Simulation summary

Within PBE+D3(BJ), a 2D form of ordered Hf0.5Zr0.5STe [No. 6] (layer count 1) (remark: doubtful: the k-mesh, or the interpolation on it, may be too coarse) is found to have a density of states within about 0.2 eV of the Fermi level of 0.202 states/eV per atom.
A sheet of monoclinic GaTe [C2/m] (1 layer) was studied in PBE+rVV10L, where its ionization potential equals 4.97 eV. As measured, GaTe (C2/m) has an ionisation energy of 4.95 eV.
Within MACE-MPA-0 (machine-learned potential), a neutral N vacancy defect (site 4 of 4) in ordered W0.5Mo0.5N [No. 156] ((0001) biaxial strain ε = -2%, 32-atom cell, relative to the pure elements) is found to have a defect formation energy of 1.42 eV.
β-tin elemental silicon(001) (10.6 Å thick film) was studied in DFT-LDA, where its work function equals 4.56 eV. In experiments on Si (Fd-3m), the work function is 4.85 eV (single crystal, (001) face, 2x1 reconstructed clean surface).
Within DFT-LDA, a substitutional Zn impurity at the Ga site (6-fold site) in ordered In0.5Ga0.5Sb [No. 8] (on 1 of 8 sublattice sites) (remark: doubtful: it includes the strain energy of another functional's geometry) is found to have a substitution energy of 0.17 eV.
ordered PbS0.5Se0.5(100) [No. 31] (4.3 Å thick film) was studied in DFT (PBEsol), where its mean distance to the nearest neighbour equals 2.753 Å, its distance between the film's outermost nuclei equals 2.157 Å and its shortest distance between two atoms equals 2.704 Å.
A neutral O self-interstitial in Mn2NiO3 [No. 164] (48-atom supercell, referenced to the pure elements) was studied in DFT (PBE) (remark: doubtful), where its defect formation energy equals 0.14 eV.
Within r2SCAN meta-GGA, a substitutional Ce impurity at the In site (site 2 of 2) in bixbyite indium sesquioxide (on 1 of 16 sublattice sites) (remark: doubtful) is found to have a substitution energy of -3.97 eV.
Within DFT (PBE), a neutral Si vacancy defect (site 2 of 4) in Ge2Si [No. 156] (Si-rich case, periodic cell with 36 atoms) is found to have a defect formation energy of 2.19 eV.
Within r2SCAN meta-GGA, a neutral Be vacancy defect (site 3 of 3) in Cd3Be3S5Se [No. 156] (36-site supercell) is found to have a mean outward shift of the defect site's first shell of neighbours of 0.309 Å and a largest shift of a host atom of 0.389 Å.
Within r²SCAN+rVV10, Li2MgMn3O8 [R-3m] is found to have a largest spin moment on one atom of 2.572 μB. In the lab, Li2MgMn3O8 (cation-ordered cubic spinel, P4332) shows an ordered moment of 3 μB (powder, for Mn, 1.8 K, SQUID magnetisation isotherm up to 7 T).
A substitutional Cu impurity at the Mn site in MnHfO3 [No. 161] (on 1 of 8 sublattice sites) was studied in DFT (PBE), where its net spin moment of the cell equals 4 μB and its largest spin moment on one atom equals 4.359 μB.